Computed values

Compound & Symmetry & System & lab value & Functional & Remark & Result \\
\hline
C$_{10}$H$_{10}$Cl$_{4}$N$_{2}$Pt & C2/m & - & - & r²SCAN+D3(BJ) & - & average electron effective mass 2.76 m0 \\
barium silver gallium oxide Ba$_{4}$AgGaO$_{6}$ & Cmcm & external pressure of 20 GPa & - & DFT (r2SCAN) & - & m$_{h}$* (harmonic average over directions) 1.263 m0 \\
Mn5CoPd3Pt & P4mm & - & - & MACE-MPA-0 (machine-learned potential) & - & lowest zone-center optical phonon frequency (negative if imaginary) 58.06 cm⁻¹ \\
MoCu3Te4 & P-43m & - & - & hybrid DFT (HSE06) & - & lowest zone-center optical phonon frequency (negative if imaginary) 53.35 cm⁻¹ \\
cadmium copper zinc selenide CdCuZn$_{2}$Se$_{4}$ & I-42m & cell parameters taken from MgCuZn$_{2}$Se$_{4}$ & - & TASK & - & DOS near E$_{F}$ (about ±0.2 eV) 0.593 states/eV per atom \\
GeSnC & I41md & - & - & DFT (r2SCAN) & - & mean atomic volume 18.5 Å³ per atom \\
MgAl2Nb6C3 & Cc & - & - & DFT (PBEsol) & - & DOS near E$_{F}$ (about ±0.4 eV) 0.388 states/eV per atom; E − E(Cm order, 67% unlike pairs) 0.073 meV per atom \\
CTe$_{2}$ (carbon ditelluride) & Pbcn & external pressure of 1 GPa & - & TASK & - & m$_{h}$* (harmonic average over directions) 0.356 m0 \\
niobium tungsten rhenium telluride Nb$_{2}$WReTe$_{8}$ & Pmm2 & - & - & r²SCAN+rVV10 & - & formation enthalpy -0.25 eV atom⁻¹ \\
Ti$_{2}$Ni intermetallic & I4/mcm & - & Ti2Ni (Fd-3m): formation enthalpy = -75.8 kJ/mol (give or take 0.018, by solution calorimetry) & DFT (PBEsol) & - & formation enthalpy -0.29 eV atom⁻¹ \\
Bi$_{2}$O$_{2}$ClBr & - & two-dimensional structure, both in-plane lattice constants changed by -1% & - & DFT (PBEsol) & doubtful & E$_{vac}$ − E$_{VBM}$ 7.22 eV \\
SrTlO$_{6}$Br & P312 & cell parameters taken from SrTlO$_{6}$I & - & hybrid DFT (HSE06) & - & K$_{0}$ 67 GPa \\
Y$_{3}$Si$_{2}$C$_{2}$ & I4/mmm & cell parameters taken from U$_{3}$Si$_{2}$C$_{2}$ & - & DFT (r2SCAN) & - & lowest zone-center optical phonon frequency (negative if imaginary) 96.76 cm⁻¹ \\
Cu1 P1 Te3 & P4$_{2}$/mnm & ε$_{biax}$ = -1.5% in the (001) plane & - & DFT (PBEsol) & - & mean atomic volume 26.0 Å³ per atom \\
face-centered cubic palladium & - & ε$_{biax}$ = +1.5% in the (111) plane & unstrained Pd (Fm-3m): density = 12.02 g/cm³ (at STP); unstrained Pd (cubic, Fm-3m): a = 3.89 Å & DFT (r2SCAN) & - & unit cell dimension a 3.933 Å; crystal density 11.63 g/cc; average nearest-neighbor distance 2.753 Å; shortest Pd–X distance (X in the first shell) 2.753 Å; d$_{max}$ from Pd to its first coordination shell 2.809 Å; strain perpendicular to the (111) plane -1.573 % \\
COTe & R3m & - & - & r²SCAN+rVV10 & - & calculated E$_{g}$^dir 3.208 eV \\